{"formula": "CuRh", "sg": "P-3m1, No. 164", "xc": "PET-MAD-S 1.6 (machine-learned potential)", "lowest ω_opt(Γ) (< 0 if imaginary) [cm^-1]": 86.58}
{"formula": "calcite CCaO3", "sg": "R-3c, No. 167", "xc": "DFT (PBE)", "mh* (harmonic average over directions) [m_0]": 2.642}
{"formula": "C15 LaRh2", "sg": "Fd-3m, No. 227", "xc": "r2SCAN meta-GGA", "bulk resistivity at room temperature [μΩ-cm]": 28.7}
{"formula": "HfMoN4Ti2", "sg": "I-4m2, No. 119", "xc": "DFT (PBEsol)", "V/N [Å^3/atom]": 10.0}
{"formula": "C3Si2Ta", "sg": "P3m1, No. 156", "xc": "DFT (PBEsol)", "remark": "without LO-TO splitting", "highest phonon wavenumber at q = 0 (without LO–TO splitting) [cm^-1]": 785}
{"formula": "wurtzite TeZn", "observed": "TeZn (P63mc): band gap 2.3 eV (nanostructure, micro-photoluminescence of single nanowires at room temperature)", "xc": "HSE06@PBE", "calculated lowest direct band-gap energy E_dir [eV]": 2.226}
{"formula": "Br4K2Pd", "sg": "P4/mmm, No. 123", "case": "uniaxial [001] strain of +3%, laterally clamped", "observed": "unstrained Br4K2Pd (P4/mmm): optical gap 1.82 eV (single crystal, 8 K, optical absorption)", "xc": "PBEsol0", "calculated band gap Eg [eV]": 3.21}
{"formula": "AlN3Sc2", "sg": "P-3m1, No. 164", "xc": "DFT (PBE)", "calculated band gap Eg [eV]": 0.38}